r²SCAN+D3(BJ) run on AlAs5BGa3 (space group Cm), (0 1 0)-oriented surface, thickness t = 5.8 Å finished: valence band maximum below the vacuum level = 5.29 eV
GGA-PBEsol run on Co2La6N (space group C2/m) finished: calculated band gap Eg = 0.00 eV
r²SCAN run on HfZr2PtAuNiAl3 (space group Imm2) finished: mean atomic volume = 17.3 Å3/atom
r²SCAN run on In2Ge2O7 (space group Fd-3m), S substituting for O (2-fold site), 1 in 28 finished: substitutional energy = 4.05 eV
SevenNet-0 (machine-learned potential) run on As2BRb3 (space group C2/c) (remark: doubtful: it relaxed to a cell whose proportions differ from the given one's by over 8%) finished: enthalpy of formation = -0.36 eV per atom
HSE06 run on InLa2O6Sc (space group P21/c), (0 1 0)-oriented surface, thickness t = 8.5 Å finished: valence band maximum below the vacuum level = 6.48 eV
r²SCAN run on Te4Ti5 (space group I4/m), (1 1 0)-oriented surface, thickness t = 14.3 Å finished: surface energy γ = 0.40 J m-2
GGA-PBEsol run on Bi2CdO6Pb (space group R3), substitutional N impurity at the O site (N(O)) (site 1 of 2), 1 in every 24 substituted finished: M_tot per cell = 1 μ_B, maximum local spin moment = 0.361 μ_B
PBE0@PBE run on MgCd3ZnTe5 (space group Cm), neutral Te vacancy (next to 3 Cd and 1 Mg), 30-atom cell finished: calculated widest band gap in the vicinity of the Fermi level = 2.368 eV, calculated gap between the highest occupied and lowest unoccupied levels = 2.368 eV
GGA-PBEsol run on RhRuZr4 (space group P4/mmm), (1 1 0)-oriented surface, thickness t = 4.6 Å finished: work function φ = 3.87 eV
TM run on rock-salt InN (space group Fm-3m), Mg substituting for In, 12.5% Mg finished: calculated widest band gap in the vicinity of the Fermi level = 0.244 eV, calculated gap between the highest occupied and lowest unoccupied levels = 0.000 eV [measured: undoped InN (phase not stated): band gap 0.7 eV (typical value)]
BEEF-vdW run on GeTiZr (space group I4/mmm), (0 0 1)-oriented surface, thickness t = 7.4 Å finished: density of electronic states g(E) within roughly 0.2 eV on either side of the Fermi level = 1.281 states/eV per atom
HSE06 run on Cd7HgS6Te2 (space group P3m1), neutral S vacancy (site 6 of 6), 48-atom cell finished: calculated widest band gap in the vicinity of the Fermi level = 0.836 eV, calculated gap between the highest occupied and lowest unoccupied levels = 0.836 eV
LDA run on ordered Mg0.5Cd0.5Se0.25Te0.75 (space group Amm2) finished: conduction-band effective mass = 0.12 mₑ
sX-LDA run on NaLiTe (space group P4/nmm), (100) surface, 6.7 Å film finished: valence band maximum below the vacuum level = 5.02 eV
LDA run on Ta3W2 (space group I4/mmm), substitutional Mo impurity at the W site (Mo(W)), 1 in every 10 substituted finished: density of electronic states g(E) within roughly 0.4 eV on either side of the Fermi level = 0.907 states/eV per atom
PET-OMAD-S (machine-learned potential) run on AlAs3Ga5N3 (space group P31m) finished: mean atomic volume = 16.5 Å3/atom
r²SCAN run on CuHf4Pd (space group P4/mmm) finished: calculated band gap Eg = 0.00 eV
MACE-MPA-0 (machine-learned potential) run on Nb2AsP (space group C2), Mo substituting for Nb (site 5 of 5), 1 in 16 finished: substitutional energy = 0.95 eV
GGA-PBEsol run on Ce2Ni2Sn (space group Immm), (0 1 0)-oriented surface, thickness t = 5.8 Å finished: work function φ = 4.07 eV
GGA-PBEsol run on copper zinc tin sulfide (Cu2ZnSnS4) (space group I-4), substitutional Co impurity at the Sn site (Co(Sn)), 1 in every 5 substituted (remark: doubtful: the moment doesn't fit the electron count, so bands are partly filled on this k-mesh) finished: calculated widest band gap in the vicinity of the Fermi level = 0.231 eV
HSE06 run on Mg5Ni (space group P4/mmm), (1 0 1)-oriented surface, thickness t = 9.0 Å finished: calculated band gap Eg = 0.00 eV
GGA-PBEsol run on MnCu3Al6 (space group P3m1), (11-20) surface, 8.2 Å film finished: work function φ = 4.58 eV
GGA-PBEsol run on wolframite indium orthotantalate (space group P2/c) finished: mean atomic volume = 12.1 Å3/atom [measured: volume 11.98 Å³/atom (diffraction)]